{"compound": "GeSi₂N₄", "space_group": "#6", "method": "PET-MAD-S 1.6 (machine-learned potential)", "formation energy [eV per atom]": -0.92}
{"compound": "PtSi", "space_group": "#225", "method": "PET-OMAD-S (machine-learned potential)", "formation energy [eV per atom]": -0.36, "lab value": "PtSi (Pnma): formation enthalpy = -120 kJ/mol, or -0.62 eV/atom (298.15 K)"}
{"compound": "ScBN₂", "space_group": "#187", "method": "rev-vdW-DF2", "formation energy [eV per atom]": 0.22}
{"compound": "Ti₃Nb₃C₄", "space_group": "#156", "method": "PET-OMAD-S (machine-learned potential)", "formation energy [eV per atom]": -0.61}
{"compound": "NaBiS2", "space_group": "R-3m", "method": "PBE", "formation energy [eV per atom]": -0.76}
{"compound": "Cs₂ZrPCl", "space_group": "#187", "method": "r2SCAN", "formation energy [eV per atom]": -0.97}
{"compound": "Mg₂Au₃Zn", "space_group": "#166", "method": "LDA", "remark": "doubtful: it includes the strain energy of another functional's geometry", "formation energy [eV per atom]": -0.39}
{"compound": "ordered Zn₀.₅Hg₀.₅S₀.₅Te₀.₅", "space_group": "#160", "method": "PBEsol", "formation energy [eV per atom]": -0.33}
{"compound": "BaCaTi2O6", "space_group": "P4/mmm", "method": "PBE", "formation energy [eV per atom]": -3.23}
{"compound": "Hf₃IrSi₄", "space_group": "#6", "method": "PBE", "remark": "doubtful: it includes the strain energy of another functional's geometry", "formation energy [eV per atom]": -0.60}
{"compound": "SmMnP", "space_group": "#63", "method": "PBE", "formation energy [eV per atom]": -0.75}
{"compound": "AuCuMn₂As₂", "space_group": "#115", "method": "PET-OMat-S (machine-learned potential)", "formation energy [eV per atom]": 0.02}